First-principles data

When MnCuZn6 (P4/mmm) (+2% biaxial strain in the (001) plane, other dimensions held) is calculated with GGA-PBEsol (remark: doubtful: it relaxed to a cell whose proportions differ from the given one's by over 8%), the magnetization M is 0.38 μB per atom.
We ran r²SCAN on MnTiF6 (Fm-3m) and found that its magnetization M is 0.62 μB per atom.
We ran HSE on tetragonal BaCo2Sb2 (I4/mmm) (remark: doubtful: it relaxed to a cell whose proportions differ from the given one's by over 8%) and found that its magnetization M is 0.77 μB per atom.
We ran GGA-PBEsol on TiCo2Ga (I4/mmm) and found that its magnetization M is 0.25 μB per atom. Measurements on TiCo2Ga (Fm-3m) find a saturation moment per atom of 0.1875 μB.